Simulation summary

When CaBeF4 (I41/amd, #141) is calculated with PBE0, the theoretical Eg^dir is 11.05 eV, the calculated density is 2.85 g/cm^3 and the formation energy with respect to competing phases is -30 meV per atom.

When ScZnGa2 (P4/mmm, #123) is calculated with the RPA on formation and cohesion (on PBEsol's orbitals), the ACFDT-RPA formation energy is -0.50 eV/atom and the RPA atomization energy per atom is 3.00 eV/atom.

We ran DFT-r2SCAN on MgTiNi2Sb2 (R3m) and found that its calculated density is 6.79 g/cm^3 and its cohesive energy (E_coh) is 4.07 eV/atom.

When rhombohedral CsGeCl3 (R3m, #160) is calculated with DFT-HSE06, the theoretical Eg^dir is 2.81 eV.

We ran DFT-PBE on GaPO4 (Imma, #74) and found that its calculated density is 4.55 g/cm^3, its formation energy with respect to competing phases is 188 meV per atom and its cohesive energy (E_coh) is 5.02 eV/atom. In experiments on GaPO4 (trigonal, P3121), the density is 3.567 g/cm³.

We ran r²SCAN+U on CoGeF8 (P-43m, #215) and found that its average volume per atom is 15.7 Å³ per atom.

We ran DFT-PBE on Mn2Fe2Co3Ni (P4/mmm) (species: F2, start: crystal) (remark: the crystal is unstable) and found that its energy released on F2 uptake is 7.20 eV per molecule.

When LuS2 (P21/c) is calculated with DFT-HSE06, the theoretical Eg^dir is 2.24 eV.

We ran DFT-r2SCAN on BaAl2 (Fd-3m, #227) and found that its net magnetization is 0.00 Bohr magnetons per atom.

We ran r²SCANh on B1 BaS and found that its average volume per atom is 33.2 Å³ per atom. When it is measured, the volume is 32.58 Å³/atom (diffraction).

When CsLa2Br4Cl (I4/mcm, #140) is calculated with DFT-r2SCAN, the formation energy per atom is -2.13 eV/atom.

When Li4Sr (I4/mmm) is calculated with DFT-r2SCAN, the net magnetization is 0.00 Bohr magnetons per atom.

When VP4 (C2/c, #15) is calculated with DFT-r2SCAN, the maximum local magnetic moment is 1.62 μB, the spontaneous magnetization is 0.00 T and the magnetic energy difference ΔE = E_other − EFM (lowest-energy other order) is -145 meV per magnetic atom.

When BPH3F5 (R3, #146) is calculated with DFT-HSE06, the theoretical Eg^dir is 8.79 eV.

When WF3 (R-3c, #167) is calculated with r²SCAN+U, the net magnetization is 0.00 Bohr magnetons per atom.

We ran DFT-r2SCAN on CuCr2Se2SCl (P41) and found that its formation energy per atom is -0.89 eV/atom.